formula; space group; case; theory; remark; result; measured
rhombohedral Cu1 S1 Te1 Y1; No. 166; -; GGA-PBEsol; -; "cell parameter a 4.343 Å; length of lattice vector c 33.44 Å; ρ_calc 5.692 g/cc; average distance from each atom to its closest neighbor 2.627 Å"; -
tetragonal Cu2 Sc1 Ti1; No. 123; -; vdW-DF-cx; -; net magnetic moment μ 0.11 μB per atom; -
cubic Cu3 N1; No. 221; -; SevenNet-0 (machine-learned potential); -; volume 13.9 Å3/atom; volume = 13.87 Å³/atom (diffraction)
monoclinic ordered BaSi0.25Ge0.75; No. 8; -; r²SCAN; -; bulk modulus B_0 33 GPa; -
hexagonal La1 Se1 Te1 Tl1; No. 187; under biaxial strain of -1.6% in the (0001) plane; GGA-PBEsol; -; calculated energy gap 1.09 eV; -
rhombohedral Cl6 Si1 Zn1; No. 148; -; evGW0@r2SCAN; -; calculated energy gap 4.90 eV; -
γ-Ti3O5; No. 15; -; WC; -; calculated energy gap 0.00 eV; Ti3O5 (C2/m): band gap = 0.14 eV
C2H4O2SSe; Pc; -; rVV10; -; m_h* (harmonic average over directions) 1.551 m0; -
trigonal S; No. 154; under biaxial strain of +3% in the (11-20) plane; r²SCAN; -; m_h* (harmonic average over directions) 1.538 m0; -
tetragonal Co1 Hf5 Os4; No. 123; under biaxial strain of +1.5% in the (001) plane; HSE; -; calculated energy gap 0.00 eV; -
monoclinic Hf1 O5 Pb1 Si1; No. 15; under biaxial strain of +1.5% in the (100) plane; GGA-PBEsol; -; calculated direct band gap 3.576 eV; -
trigonal Ag3 Co6 Ru1; No. 156; uniaxially strained by +2.4% along [1-100]; r²SCAN; -; "DOS near E_F (about ±0.2 eV) 0.722 states/eV per atom; near-E_F spin polarization -40.09 %; largest single-site spin moment (m_max) 1.940 μB"; -
SiSe2; I-42d; at 6 GPa; DD-RSH-CAM; -; calculated direct band gap 2.748 eV; -
orthorhombic Co5 Cu1 Ti6; No. 65; +2% (100) biaxial strain, out-of-plane dimension fixed; r²SCAN; -; "DOS near E_F (about ±0.4 eV) 0.695 states/eV per atom; near-E_F spin polarization 42.54 %; largest single-site spin moment (m_max) 1.512 μB; strain energy E_s 11.64 meV per atom; direction-averaged in-plane stress σ_ip (positive for tension) 6.585 GPa"; -
BaCaPt; P4/nmm; -; r²SCAN; without LO-TO splitting; highest phonon wavenumber at q = 0 (without LO–TO splitting) 228 1/cm; -
palmierite-type Ba3Nb2O8; No. 166; -; r²SCAN; -; volume 17.4 Å3/atom; volume = 17.29 Å³/atom (diffraction)